Crystal & Symmetry & Case & Functional & Remark & Result & experiment \\
\hline
ordered Ga0.6Al0.4As0.8Sb0.2 & R3m, #160 & - & GFN1-xTB (tight binding) & - & atomic volume 24.0 Å^3/atom & - \\
stannite-type Cu2HgSnSe4 & - & +1% axial strain in the [110] direction & SevenNet-l3i5+D3(BJ) (machine-learned potential) & - & atomic volume 24.6 Å^3/atom & unstrained Cu2HgSnSe4 (I-42m): volume = 24.25 Å³/atom (diffraction) \\
WCoPt & Imm2 & - & PET-OMat-S (machine-learned potential) & - & softest optical mode frequency at q = 0 (negative if unstable) 112.2 cm-1 & - \\
HgB2C8P8 & P-3m1 & - & rVV10 & - & ΔE_f 0.98 eV per atom & - \\
Cu4ZrS4 & I-42m & - & r2SCAN meta-GGA & without LO-TO splitting & highest phonon wavenumber at q = 0 (without LO–TO splitting) 426 cm-1 & - \\
NaAgAl2S4 & I-4 & +2% biaxial strain in the (001) plane, other dimensions held & r2SCAN+D3(BJ) & - & E_strain 6.999 meV/atom; mean in-plane stress σ_∥ (positive = tensile) 2.481 GPa & - \\
ZrVGa & I4/mmm, #139 & constrained to the ZrVSn lattice & HSE06 hybrid DFT & without LO-TO splitting & highest phonon wavenumber at q = 0 (without LO–TO splitting) 222 cm-1 & - \\
Ge2LaNbO6 & R3, #146 & - & rVV10 & without LO-TO splitting & highest phonon wavenumber at q = 0 (without LO–TO splitting) 687 cm-1 & - \\
ordered Zn0.5Hg0.5GeO3 & R3, #146 & - & r2SCAN meta-GGA & - & mass density 8.313 g/cm^3; mean NN distance 1.937 angstrom; unit-cell edge length a 5.168 angstrom; cell length c 13.14 angstrom; Ge-site bond length averaged over the 6 nearest neighbours 1.923 angstrom & - \\
ordered Cs0.5Na0.5AgSe & P-3m1, #164 & - & DFT (PBEsol) & - & compression modulus 34 GPa & - \\
MoCo2 & Immm, #71 & - & DFT (PBEsol) & - & atomic volume 11.7 Å^3/atom & - \\
NaAgS & P63/mmc, #194 & - & vdW-DF3-opt2 & - & calculated bandgap energy 0.00 eV & - \\